BaCrF6 (R-3m, #166) (-0.5% biaxial strain in the (0001) plane) was studied in MACE-MPA-0 (machine-learned potential), where its cell volume per atom equals 15.1 A^3/atom. In experiments on unstrained BaCrF6 (R-3m), the volume is 13.83 Å³/atom (diffraction).